Calculated properties

Compound & Symmetry & System & Functional & Result & measured \\
\hline
BiSc4Sb3Te4 & I4mm, no. 107 & fixed Sc4BiSb3Se4 cell & PET-OMat-S (machine-learned potential) & lowest zone-center optical phonon frequency (negative if imaginary) 52.80 cm⁻¹ & - \\
NiCN2 & R-3m, no. 166 & ε_biax = -4.5% in the (0001) plane & GAM & V/N 10 A^3/atom & unstrained NiCN2 (P63/mmc): volume 9.98 Å³/atom (293 K, diffraction) \\
CuAgS2C2O6F6 & R3 & - & HSE06+D3(BJ) & heat of formation -1.3 eV atom⁻¹ & - \\
Na2Ga2OSe3 & C2 & -1% uniaxial strain along [010] & DFT (PBEsol) & low-frequency dielectric constant 11 & - \\